DFT results

formula, space group, system, theory, remark, result, expt.
Be₄Te₃Se, "P4̄m2, no. 115", -, r2SCAN+rVV10, -, "a-axis lattice thermal conductivity at 300 K (r2SCAN, phonon BTE) 46.95 W m-1 K-1; κ_lat,b (300 K, BTE, r2SCAN) 46.95 W m-1 K-1; lattice thermal conductivity κL in the c direction at 300 K from the phonon BTE with the r2SCAN functional 33.18 W m-1 K-1; thermal-conductivity-weighted median phonon mean free path at 300 K from r2SCAN BTE calculations 125.4 nm; isotropic average of the lattice thermal conductivity tensor at 300 K without isotopic disorder (phonon Boltzmann equation, r2SCAN meta-GGA) 59.90 W m-1 K-1; Γ_4ph/Γ_total of heat-carrying phonons at 300 K (r2SCAN, BTE) 6.7 %", -
Zr₆Cu₇Zn₁₆, "Fm3̄m, no. 225", -, r²SCAN, -, average volume per atom 14.9 Å³/atom, -
La₄CoNi, "Pmc2₁, no. 26", -, r²SCAN, -, bulk modulus B 39 GPa, -
YMgGa₃, "Cmcm, no. 63", -, anisotropic Eliashberg theory in r2SCAN, -, "Tc (anisotropic Eliashberg, r2SCAN, any SOC correction included) 1.0 K", -
Ni₂FeSbO₆, "R3, no. 146", -, Slack's formula on r2SCAN's elastic constants, -, phonon thermal conductivity at T = 300 K (Slack model) 10.8 W m-1 K-1, -
BaAu₂Cd₃, "C2/m, no. 12", (311) slab, r²SCAN, -, surface energy σ 0.54 J m-2, -
orthorhombic bismuth metasilicate, "Cmc2₁, no. 36", -, r2SCAN+rVV10, -, E_f -2.04 eV per atom, -
Hf2ZnN, P63/mmc, -, r²SCAN, -, mass per unit volume 11.69 g/cm³; E_hull (compound itself excluded from the hull) 94 meV/atom; cohesion energy 5.84 eV per atom; density of states at the Fermi energy 0.37 per eV per atom, -
Cu₂ZnSiTe₂S₂, "C2, no. 5", (201̄) slab, r2SCAN+rVV10, perhaps lowered by a distortion, surface energy σ 0.63 J m-2, -
Pd₃Al₂, "I4/mmm, no. 139", (001) slab, r²SCAN, -, surface energy σ 1.52 J m-2, -
TiV₃O₈, "P1, no. 1", -, r2SCAN+U, -, bulk modulus B 169 GPa, -
Cu₂ZnSnTe₂Se₂, "P1, no. 1", (001) slab, r2SCAN+rVV10, -, surface energy σ 0.52 J m-2, -
YWN₂, "P1̄, no. 2", "temperature: 300, mass of: W, mass: 40.0", "Boltzmann equation in r2SCAN, with W's mass set to 40", -, "wave-like tunneling fraction of the lattice thermal conductivity at 300 K from the Boltzmann transport equation in r2SCAN with the mass of one element altered 1.77 %; four-phonon scattering fraction for heat-carrying modes at 300 K from the Boltzmann transport equation with r2SCAN and an altered atomic mass for one element 2.0 %; mean free path above which phonons carry half of the heat at 300 K (Boltzmann transport equation, r²SCAN, altered mass for one element) 60.9 nm; lattice thermal conductivity along the a axis at 300 K from the Boltzmann transport equation in r2SCAN with the atomic mass of one element changed 19.55 W m-1 K-1; r2SCAN lattice thermal conductivity κ_lat in the b direction at 300 K from the Boltzmann transport equation with one element's mass altered 16.31 W m-1 K-1; κL along c at 300 K (r2SCAN BTE, mass of one atomic species changed) 13.64 W m-1 K-1", -
Zn₂WO₄, "C2/c, no. 15", -, r2SCAN+U, -, ion-clamped dielectric constant 6.33; wavenumber of the softest optical phonon 72 cm⁻¹; highest Γ-point phonon frequency including LO–TO splitting 878 cm⁻¹; highest principal index of refraction 2.66; largest principal component of the Born dynamical charge on tungsten 8.04 e, -
Pd7Se2, P21/c, -, GGA-PBEsol, -, bulk modulus B 165 GPa, -
Th₂Cu₇Ga₃, "P2/m, no. 10", (101̄) slab, r²SCAN, -, surface energy σ 1.46 J m-2, -
MgHg₂Te₃, "Imm2, no. 44", -, HSE, -, computed bandgap 1.00 eV, -
NiAs2O6, P-31m, -, r2SCAN+U, -, E_f -1.42 eV per atom, -
RbMgSbO₄·6H₂O, "Pmn2₁, no. 31", -, r2SCAN+rVV10, -, total magnetic moment per atom 0.00 μB per atom, -
Ba₃Ta₄O₁₂, "Im3̄m, no. 229", "temperature: 300, mass of: Ta, mass: 92.9", "Boltzmann equation in r2SCAN, with Ta's mass set to 92.9", "without scattering by electrons; metallic, and in good metals electrons carry most of the heat; the lattice part leaves out scattering by electrons, so may be too high", "r2SCAN lattice thermal conductivity κ_lat in the b direction at 300 K from the Boltzmann transport equation with one element's mass altered 12.12 W m-1 K-1; κL along c at 300 K (r2SCAN BTE, mass of one atomic species changed) 12.12 W m-1 K-1", -
V6O11, P-1, -, r²SCAN, -, E_f -2.66 eV per atom, formation enthalpy -4096.8 kJ/mol (298 K)
Ba₃Lu₄O₉, "R3, no. 146", -, "an optimally tuned hybrid (PBE-based, with a spin-orbit correction)", -, "offset of the lowest direct gap above the band gap, calculated with the optimally tuned hybrid 0.00 eV", -
MgMo₂O₄, "Fd3̄m, no. 227", -, "Meep, on r2SCAN+U with the gap of HSE06", -, wire-grid extinction ratio (ER) at λ = 365 nm 3.3 dB; WGP transmittance at 365 nm 90 %, -
Mg3ZnSe4, Pmn21, -, r2SCANh, -, computed smallest direct gap 3.53 eV; computed band gap including spin-orbit coupling 3.42 eV; mass per unit volume 3.72 g/cm³; E_hull (compound itself excluded from the hull) 10 meV/atom, -
Cu₂MoO₅, "C2/m, no. 12", -, r2SCAN+U, -, maximum phonon frequency ω_max at the Gamma point (no NAC) 948 cm⁻¹; ratio of strongest-line to total infrared intensity (I_max/I_tot) 22 %; integrated intensity of the strongest infrared band 1209 km/mol per formula unit; volume-normalised total infrared band strength 51.00 km/mol per Å³, -
ZrTa2C, Cmmm, -, r²SCAN, -, bulk modulus B 188 GPa, -
Rb₂LiScCl₆, "Fm3̄m, no. 225", -, r2SCAN+rVV10, -, average volume per atom 25.1 Å³/atom, -
Sc₂CuSi₃, "P6/mmm, no. 191", -, r²SCAN, -, E_f -0.63 eV per atom, -
MgPt₇, "Fm3̄m, no. 225", -, r²SCAN, -, mass per unit volume 18.96 g/cm³; E_hull (compound itself excluded from the hull) -18 meV/atom; cohesion energy 5.53 eV per atom; density of states at the Fermi energy 1.14 per eV per atom, -
MgSc₂O₄, "Fd3̄m, no. 227", -, HSE, -, phonon thermal conductivity in the direction of highest conductivity at 300 K from HSE06 Boltzmann transport calculations 23.16 W m-1 K-1, -
Zn5Se4S, Imm2, (100) surface, r2SCAN+rVV10, -, ionization potential (IP) 6.02 eV, -
SrNi₂V₂O₈, "I4₁cd, no. 110", -, r2SCAN+U, -, average volume per atom 11.9 Å³/atom, volume 11.84 Å³/atom (diffraction)